Computed values

[LDA] cubic CsO4Cl: cell volume per atom = 17.5 Å^3/atom; vs lab value: volume 21.01 Å³/atom (diffraction)
[r2SCAN+D4] BaSrO4 (space group #65), ε_biax = +1% in the (100) plane: cell volume per atom = 15.5 Å^3/atom
[r2SCAN] chalcostibite CuSbS2 (space group #62), ε_biax = -1.2% in the (100) plane: elastic strain energy = 2.148 meV per atom, mean in-plane stress σ∥ (positive = tensile) = -1.407 GPa
[r2SCAN] Ca2AuP (space group #225) (remark: without LO-TO splitting): highest optical phonon frequency at Γ = 198 cm^-1
[r2SCAN] La3In2 (space group #139): ρ = 6.712 g cm⁻³, mean nearest-neighbour distance = 3.389 Å, unit cell dimension a = 4.025 Å, length of lattice vector c = 19.74 Å, mean In-site bond distance (CN = 8) = 3.424 Å
[OFR2] Zr4PdPt3Ge4 (space group #215): cell volume per atom = 19.2 Å^3/atom
[HSE06] CuCdGaS3 (space group #8): unit cell dimension a = 12.92 Å, b-axis lattice constant = 3.866 Å, length of lattice vector c = 5.577 Å, ρ = 4.511 g cm⁻³, mean nearest-neighbour distance = 2.324 Å, angle β between the conventional lattice vectors a and c = 115.4 degrees
[OFR2] TiPd3 (space group #139): cell volume per atom = 14.6 Å^3/atom; vs lab value: TiPd3 (Pm-3m): volume 13.94 Å³/atom (diffraction)
[PBEsol] Sc3PdAl3Si2 (space group #189): electronic density of states near the Fermi level (within about 0.2 eV) = 0.414 states/eV per atom, G_VRH = 75.16 GPa, VRH-averaged elastic modulus E = 185.1 GPa, stiffness matrix element C11 = 195.4 GPa, stiffness matrix element C12 = 69.89 GPa, stiffness matrix element C13 = 75.43 GPa
[PET-MAD-S 1.6+D3(BJ) (machine-learned potential)] half-Heusler YNiSb, ε_biax = -2.4% in the (001) plane: cell volume per atom = 20.0 Å^3/atom; vs lab value: unstrained YNiSb (F-43m): volume 20.96 Å³/atom (diffraction)
[r2SCAN] Zr2TiAu (space group #123), ε_biax = +1.6% in the (100) plane, all other strains zero: electronic density of states near the Fermi level (within about 0.2 eV) = 0.874 states/eV per atom, average Fermi velocity = 2.494 10⁵ m/s, elastic strain energy = 8.354 meV per atom, mean in-plane stress σ∥ (positive = tensile) = 4.127 GPa
[PBEsol] BaLaAu2Zn2 (space group #164): enthalpy of formation = -0.58 eV atom⁻¹
[HSE12s] LiGaGe (space group F-43m): cell volume per atom = 17.7 Å^3/atom; vs lab value: LiGaGe (P63mc): volume 17.07 Å³/atom (diffraction)
[PBEsol] SrGa2O4 (space group #5): enthalpy of formation = -2.27 eV atom⁻¹
[PBEsol] Zr4CN (space group Cmmm) (remark: without LO-TO splitting): highest optical phonon frequency at Γ = 595 cm^-1
[r2SCAN] CoNiGeSi (space group #31), constrained to the IrNiGeSi lattice: λep = 0.274, electronic mean free path at T = 300 K = 7.082 nm
[CAM-B3LYP] cubic LaAlO3 (space group Pm-3m): theoretical E_gap = 8.15 eV; vs lab value: LaAlO3 (perovskite): band gap 5.6 eV (d-state bandgap)
[PBEsol] Sr4Zr3PbO12 (space group #229): cell volume per atom = 14.3 Å^3/atom
[SevenNet-0 (machine-learned potential)] NaKH2 (space group #160): frequency of the lowest Γ-point optical mode (negative values denote imaginary frequencies) = 24.79 cm^-1
[HSE06] YGaOSe2 (space group #129): ρ = 5.688 g cm⁻³, mean nearest-neighbour distance = 2.319 Å, unit cell dimension a = 3.903 Å, length of lattice vector c = 12.75 Å, mean Ga-site bond distance (CN = 6) = 2.644 Å
[r2SCAN] MgCdS2 (space group P-4m2): frequency of the lowest Γ-point optical mode (negative values denote imaginary frequencies) = 49.80 cm^-1, average ε∞ = 4.530, static refractive index n(0) averaged over directions = 2.128, birefringence (ne − no) = -0.015
[MACE-MPA-0+D3(BJ) (machine-learned potential)] AlNbO4 (space group Cmmm): cell volume per atom = 10.5 Å^3/atom
[PBEsol] beta-cristobalite SiO2 (space group #122), +1.2% shear deformation between [110] and [001]: elastic strain energy = 0.146 meV per atom, tangential stress = 0.263 GPa
[rev-vdW-DF2] Pd3TeSe5 (space group #146): cell volume per atom = 21.4 Å^3/atom
[HISS+SOC] ZrTaSeTe3 (space group #156), ε_biax = +1% in the (0001) plane, all other strains zero: electronic density of states near the Fermi level (within about 0.2 eV) = 0.398 states/eV per atom
[PBEsol] WMoPt2 (space group #139): frequency of the lowest Γ-point optical mode (negative values denote imaginary frequencies) = 88.21 cm^-1, e-ph resistivity at 300 K (I ∥ ab) = 28.02 micro-ohm cm, c-axis electron-phonon resistivity at 300 K = 21.74 micro-ohm cm, λep = 0.515, electronic mean free path at T = 300 K = 4.972 nm
[HSE06] Pd5Tl (space group #65): electronic density of states near the Fermi level (within about 0.2 eV) = 0.477 states/eV per atom
[r2SCAN] Hf2N (space group #141): room-temperature resistivity = 48.0 micro-ohm cm
[PET-OMat-S (machine-learned potential)] CsRb2NbSe3Te (space group Cm): cell volume per atom = 41.7 Å^3/atom
[PBEsol] TaRuNiCu (space group #119) (remark: without LO-TO splitting): highest optical phonon frequency at Γ = 217 cm^-1
[PBEsol] CoZn (space group #221): electronic density of states near the Fermi level (within about 0.2 eV) = 1.433 states/eV per atom, average Fermi velocity = 2.113 10⁵ m/s, spin polarisation near the Fermi level = -82.07 %, G_VRH = 71.67 GPa, VRH-averaged elastic modulus E = 190.7 GPa, stiffness matrix element C11 = 217.6 GPa
[SevenNet-0 (machine-learned potential)] antifluorite Mg2Si, ε_biax = +2% in the (111) plane: elastic strain energy = 4.449 meV per atom, mean in-plane stress σ∥ (positive = tensile) = 1.681 GPa